DFT results

the Hubbard-I limit (on PBEsol, with multiplets scaled to measurement) predicts that EuSbO4 (P2/c) has an energy to transfer an electron from the filled bands into the 4f shell of 3.44 eV and a rare-earth valence (Hubbard-I) of 3. the Hubbard-I limit (on PBEsol, with multiplets scaled to measurement) predicts that Ba<sub>2</sub>EuBiO<sub>6</sub> (R-3) has an energy to transfer an electron from the filled bands into the 4f shell of 3.3 eV and a rare-earth valence (Hubbard-I) of 3. the Hubbard-I limit (on PBEsol, with multiplets scaled to measurement) predicts that CaEuAlO<sub>4</sub> (I4mm) has an energy to transfer an electron from the filled bands into the 4f shell of 2.8 eV and a rare-earth valence (Hubbard-I) of 3. the Hubbard-I limit (on PBEsol, with multiplets scaled to measurement) gives EuSb2O4Cl (P4/mmm, No. 123) an energy to transfer an electron from the filled bands into the 4f shell of 2.87 eV and a rare-earth valence (Hubbard-I) of 3. the Hubbard-I limit (on PBEsol, with multiplets scaled to measurement) predicts that PbFCl-type EuOCl (P4/nmm) has an energy to transfer an electron from the filled bands into the 4f shell of 3.1 eV and a rare-earth valence (Hubbard-I) of 3. the Hubbard-I limit (on PBEsol, with multiplets scaled to measurement) gives EuTiO<sub>3</sub>Cl (C2/m) an energy to transfer an electron from the filled bands into the 4f shell of 3.2 eV and a rare-earth valence (Hubbard-I) of 3. the Hubbard-I limit (on PBEsol, with multiplets scaled to measurement) gives EuZnAlO<sub>4</sub> (R3m) an energy to transfer an electron from the filled bands into the 4f shell of 3.41 eV and a rare-earth valence (Hubbard-I) of 3. the Hubbard-I limit (on PBEsol, with multiplets scaled to measurement) gives Eu2O2(SO4) (C2/c) an energy to transfer an electron from the filled bands into the 4f shell of 3.3 eV and a rare-earth valence (Hubbard-I) of 3. the Hubbard-I limit (on PBEsol, with multiplets scaled to measurement) gives YbBi<sub>2</sub>O<sub>4</sub>I (P4/mmm) an energy to transfer an electron from the filled bands into the 4f shell of 3.5 eV and a rare-earth valence (Hubbard-I) of 3. the Hubbard-I limit (on PBEsol, with multiplets scaled to measurement) predicts that YbAs2O4Cl (P21/c) has an energy to transfer an electron from the filled bands into the 4f shell of 3.1 eV and a rare-earth valence (Hubbard-I) of 3. the Hubbard-I limit (on PBEsol, with multiplets scaled to measurement) predicts that YbOBr (P4/nmm) has an energy to transfer an electron from the filled bands into the 4f shell of 3.5 eV and a rare-earth valence (Hubbard-I) of 3. the Hubbard-I limit (on PBEsol, with multiplets scaled to measurement) gives YbP<sub>2</sub>O<sub>4</sub>Cl (Pmmm) an energy to transfer an electron from the filled bands into the 4f shell of 2.3 eV and a rare-earth valence (Hubbard-I) of 3. the Hubbard-I limit (on PBEsol, with multiplets scaled to measurement) gives KNaEuTaO5 (P4/nmm) an energy to transfer an electron from the filled bands into the 4f shell of 3.02 eV and a rare-earth valence (Hubbard-I) of 3. the Hubbard-I limit (on PBEsol, with multiplets scaled to measurement) predicts that EuTiTaO<sub>6</sub> (P312) has an energy to transfer an electron from the filled bands into the 4f shell of 3.2 eV and a rare-earth valence (Hubbard-I) of 3. the Hubbard-I limit (on PBEsol, with multiplets scaled to measurement) gives EuBi(BO<sub>3</sub>)<sub>2</sub> (R-3) an energy to transfer an electron from the filled bands into the 4f shell of 2.5 eV and a rare-earth valence (Hubbard-I) of 3. the Hubbard-I limit (on PBEsol, with multiplets scaled to measurement) predicts that M'-fergusonite TaEuO4 has an energy to transfer an electron from the filled bands into the 4f shell of 3.5 eV and a rare-earth valence (Hubbard-I) of 3.